Simulation summary

r2SCAN meta-GGA predicts that Au₈CdCu₅Zn₂ [P1̄, No. 2] (middle dopant pair) (remark: doubtful) has an E_int of the pair (< 0 for attraction) of -0.149 eV. r2SCAN meta-GGA predicts that Hf₄MoPd [P4/mmm, No. 123] has an a of 3.345 Å and a unit-cell parameter c of 10.32 Å. DFT (PBEsol) predicts that Ru incorporated on the Ti sublattice in Heusler TiCo₂Al (1 of 8 replaced) has a DOS within ~0.4 eV of EF of 0.626 states/eV per atom, a near-EF spin polarization of 15.27 %, a net μ_spin per cell of 11.12 Bohr magnetons and a maximum atom-resolved spin moment of 1.161 Bohr magnetons. MACE-MPA-0+D3(BJ) (machine-learned potential) gives K2LiAgTiS4 [P1] a formation energy per atom of -1.16 eV per atom. DD-RSH-CAM gives normal spinel magnesium aluminate a calculated largest spacing between adjacent energy levels near the Fermi level of 9.500 eV and a calculated energy separation between the highest filled and lowest empty states of 9.500 eV. BEEF-vdW gives Ta₂SnTe₆ [C2/m, No. 12] a calculated energy gap of 0.00 eV. HSE06 hybrid DFT predicts that Zr4CuSe4S4 [I-4m2] has a DOS within ~0.4 eV of EF of 0.267 states/eV per atom. DFT (PBEsol) gives B incorporated on the Al sublattice (site 2 of 3) in ordered In₀.₅Al₂.₅N₂As [R3, No. 146] (1 of 10 replaced) a substitutional energy of 2.66 eV. r2SCAN meta-GGA predicts that Ni incorporated on the Cr sublattice in CrAuF₆ [R3̄, No. 148] (1 of 4 replaced) has a net μ_spin per cell of 8 Bohr magnetons and a maximum atom-resolved spin moment of 1.895 Bohr magnetons. r2SCAN meta-GGA gives MoPt₂SiGe₂ [Pmc2₁, No. 26] an a of 3.547 Å, a lattice constant b of 9.415 Å and a unit-cell parameter c of 5.588 Å. rVV10 predicts that I incorporated on the S sublattice (site 1 of 3) in TiPt₄S₃Se₇ [P3m1, No. 156] (1 of 9 replaced) has a DOS within ~0.4 eV of EF of 0.381 states/eV per atom. HSE06 hybrid DFT predicts that the (10-10) surface of Mo3Co3Al2 [R32] (10.0 Å film) has a work function φ of 4.53 eV. r2SCAN meta-GGA gives MoFePtNi [I4̄m2, No. 119] (remark: doubtful) a net magnetic moment μ of 0.61 Bohr magnetons per atom. DFT (PBEsol) predicts that the (0001) surface of hcp Co [P63/mmc] (17.9 Å film) has a net magnetic moment μ of 1.59 Bohr magnetons per atom. HSE06 hybrid DFT predicts that Sc₅GeSe₅ [C2/m, No. 12] has an atomic volume of 22.0 Å³/atom. r2SCAN meta-GGA predicts that the (1 0 0) BaAg₂GaGe surface [P4/nmm, No. 129] (6.8-Å-thick slab) has a work function φ of 3.28 eV. mBEEF gives the (0 1 0) BaAg₅Zn₂ surface [Immm, No. 71] (11.4-Å-thick slab) (remark: doubtful: it includes the strain energy of another functional's geometry) a surface energy σ of 0.66 J m-2. HSEsol gives a two-dimensional crystal of HfSn₄S₉Se [Cm, No. 8] (1 monolayer) a calculated direct band gap of 1.788 eV and a harmonic mean of the directional hole effective masses of 0.305 m0. r2SCAN meta-GGA predicts that the (1 0 1) Ta₅W₄Pd surface [P4/mmm, No. 123] (12.7-Å-thick slab) has a DOS within ~0.2 eV of EF of 0.757 states/eV per atom. DFT (PBEsol) predicts that Pd2AuBi4 [R-3m] (remark: without LO-TO splitting) has an ω_max(Γ) of 152 cm^-1. B3LYP predicts that CdZn₂Se₃ [P3m1, No. 156] has a calculated largest spacing between adjacent energy levels near the Fermi level of 2.131 eV and a calculated energy separation between the highest filled and lowest empty states of 2.131 eV. HSE12s gives the (0 0 1) RuCo₂Ni₂ surface [C2/m, No. 12] (10.6-Å-thick slab) (remark: doubtful: the cells may be in different spin or electronic states, so their differences needn't come from the stated change) a DOS within ~0.2 eV of EF of 0.329 states/eV per atom, a near-EF spin polarization of -15.34 % and a maximum atom-resolved spin moment of 2.534 Bohr magnetons. r2SCAN meta-GGA predicts that a neutral Mo interstitial in Mo6MnTe6 [C2/m] (26-atom cell) (remark: not the ground state; doubtful) has a DOS within ~0.4 eV of EF of 0.322 states/eV per atom, a near-EF spin polarization of 19.17 %, a net μ_spin per cell of 5.875 Bohr magnetons and a maximum atom-resolved spin moment of 4.107 Bohr magnetons. r2SCAN meta-GGA predicts that the (0 1 0) face of sanguite (potassium copper trichloride) (13.7-Å-thick slab) (remark: not the ground state; doubtful: it includes the strain energy of another functional's geometry) has a surface energy σ of 0.23 J m-2. DD-r²SCANH predicts that As incorporated on the Se sublattice in Ga₂SeTe₂ [Cc, No. 9] (1 of 6 replaced) has a calculated largest spacing between adjacent energy levels near the Fermi level of 1.345 eV, a calculated energy separation between the highest filled and lowest empty states of 1.345 eV, a net μ_spin per cell of 1 Bohr magnetons and a maximum atom-resolved spin moment of 0.433 Bohr magnetons. As measured, undoped Ga2SeTe2 (defect zincblende, vacancies without long-range order, F-43m) has a band gap of 1.27 eV (optical transmission and reflectance). HSEsol predicts that a neutral O interstitial in HfCo₆As₄ [P6̄m2, No. 187] (33-site supercell) has a DOS within ~0.4 eV of EF of 0.444 states/eV per atom. HSE06 hybrid DFT gives Mg3Y3Rh2Zn [P-62m] a calculated energy gap of 0.00 eV. DFT (PBEsol) gives CeY3S6 [P21/m] an a of 10.92 Å, a lattice constant b of 3.921 Å, a unit-cell parameter c of 11.21 Å, a ρ_calc of 4.376 g/cm³, a mean NN distance of 2.709 Å and a conventional unit cell angle β of 108.6 °. r²SCAN+D3(BJ) predicts that BaRh₂Cd [Pmmn, No. 59] has a DOS within ~0.4 eV of EF of 0.844 states/eV per atom. DFT (PBEsol) predicts that the (0 1 0) NiGeP₃ surface [Cc, No. 9] (10.6-Å-thick slab) has a DOS within ~0.2 eV of EF of 0.241 states/eV per atom. HISS+SOC predicts that a film with its surfaces parallel to the (110) planes of LuCd (roughly 13 Å in thickness, outermost Cd sites occupied by Hg) has a DOS within ~0.2 eV of EF of 0.421 states/eV per atom. rev-vdW-DF2 gives the (110) surface of Ti2Mo2Ru [I4/mmm] (8.7 Å film) a calculated energy gap of 0.00 eV.